B2 cobalt aluminide | DFT-PBEsol | C44 155.0 GPa | Poisson's ratio (Voigt–Reuss–Hill average) 0.246 | polycrystalline longitudinal elastic wave velocity vl 7.481 km/s | isotropic aggregate VS 4.342 km/s | θD^el 640.8 K [measured: Debye temperature 630 K (calorimetric, adiabatic low-temperature calorimetry)]
Pb2MgSe2Te (I4/mmm) | PET-MAD-S 1.6 (machine-learned potential) | C44 5.36 GPa | Poisson's ratio (Voigt–Reuss–Hill average) 0.340
Ga2AlP2Sb (I-4m2) | PET-OMAD-S (machine-learned potential) | C44 46.34 GPa | Poisson's ratio (Voigt–Reuss–Hill average) 0.276 | empirically estimated Vickers hardness 5.381 GPa | polycrystalline longitudinal elastic wave velocity vl 5.201 km/s | isotropic aggregate VS 2.893 km/s | θD^el 338.5 K
HgZnSe2 (R3m) | DFT-PBEsol | C44 17.71 GPa | Poisson's ratio (Voigt–Reuss–Hill average) 0.347 | polycrystalline longitudinal elastic wave velocity vl 3.448 km/s | isotropic aggregate VS 1.669 km/s | θD^el 189.5 K
delafossite copper aluminum oxide (R-3m) | PET-OMat-S (machine-learned potential) | C44 32.89 GPa | Poisson's ratio (Voigt–Reuss–Hill average) 0.305 | polycrystalline longitudinal elastic wave velocity vl 7.286 km/s | isotropic aggregate VS 3.861 km/s | θD^el 592.4 K
HfNbCN (P3m1) | SevenNet-l3i5 (machine-learned potential) | C44 125.3 GPa | Poisson's ratio (Voigt–Reuss–Hill average) 0.303 | polycrystalline longitudinal elastic wave velocity vl 6.711 km/s | isotropic aggregate VS 3.566 km/s | θD^el 522.0 K
ZrTaC2 (zirconium tantalum carbide) (P4/mmm) | PET-OMat-S (machine-learned potential) | C44 167.2 GPa | Poisson's ratio (Voigt–Reuss–Hill average) 0.216 | polycrystalline longitudinal elastic wave velocity vl 7.099 km/s | isotropic aggregate VS 4.274 km/s | θD^el 614.2 K
AlB2-type zirconium diboride, under an applied pressure of 2.5 GPa | PET-OMAD-S (machine-learned potential) | C44 230.5 GPa | Poisson's ratio (Voigt–Reuss–Hill average) 0.151 | polycrystalline longitudinal elastic wave velocity vl 8.960 km/s | isotropic aggregate VS 5.744 km/s | θD^el 873.0 K [measured: ZrB2 (P6/mmm) at ambient pressure: C44 247.5 GPa (single crystal, 300 K), Debye temperature 585 K (calorimetric, low temperature, acoustic modes only convention, low-temperature heat capacity); ZrB2 (hexagonal, P6/mmm) at ambient pressure: Poisson's ratio 0.15]
β-lithium antimonide | DFT-PBEsol | C44 50.63 GPa | Poisson's ratio (Voigt–Reuss–Hill average) 0.178
B2 PdBe (Pm-3m) | DFT-PBEsol | C44 89.58 GPa | Poisson's ratio (Voigt–Reuss–Hill average) 0.334 | polycrystalline longitudinal elastic wave velocity vl 5.739 km/s | isotropic aggregate VS 2.865 km/s | θD^el 430.8 K
GaAl2P2Sb (I-4m2) | PET-OMat-S+D3(BJ) (machine-learned potential) | C44 45.61 GPa | Poisson's ratio (Voigt–Reuss–Hill average) 0.280 | empirically estimated Vickers hardness 5.518 GPa | polycrystalline longitudinal elastic wave velocity vl 5.678 km/s | isotropic aggregate VS 3.138 km/s | θD^el 366.4 K
GaBSb2 (P-4m2) | PET-OMAD-S (machine-learned potential) | C44 48.00 GPa | Poisson's ratio (Voigt–Reuss–Hill average) 0.267 | empirically estimated Vickers hardness 5.763 GPa | polycrystalline longitudinal elastic wave velocity vl 4.504 km/s | isotropic aggregate VS 2.539 km/s | θD^el 296.9 K
InAl3N2As2 (P-4m2) | PET-OMAD-S (machine-learned potential) | C44 41.46 GPa | Poisson's ratio (Voigt–Reuss–Hill average) 0.339 | empirically estimated Vickers hardness 5.902 GPa | polycrystalline longitudinal elastic wave velocity vl 5.842 km/s | isotropic aggregate VS 2.883 km/s | θD^el 378.6 K
AlB2-type TaB2 (P6/mmm) | PET-OMAD-S (machine-learned potential) | C44 222.2 GPa | Poisson's ratio (Voigt–Reuss–Hill average) 0.223 | polycrystalline longitudinal elastic wave velocity vl 6.415 km/s | isotropic aggregate VS 3.829 km/s | θD^el 605.8 K [measured: Debye temperature 545 K]
B1 sodium hydride | DFT-PBE | C44 22.37 GPa | Poisson's ratio (Voigt–Reuss–Hill average) 0.175 | polycrystalline longitudinal elastic wave velocity vl 5.894 km/s | isotropic aggregate VS 3.700 km/s | θD^el 501.4 K
In2AlSbAs2 (I-4m2) | DFT-PBEsol | C44 33.32 GPa | Poisson's ratio (Voigt–Reuss–Hill average) 0.294 | empirically estimated Vickers hardness 3.950 GPa | polycrystalline longitudinal elastic wave velocity vl 4.161 km/s | isotropic aggregate VS 2.248 km/s | θD^el 245.3 K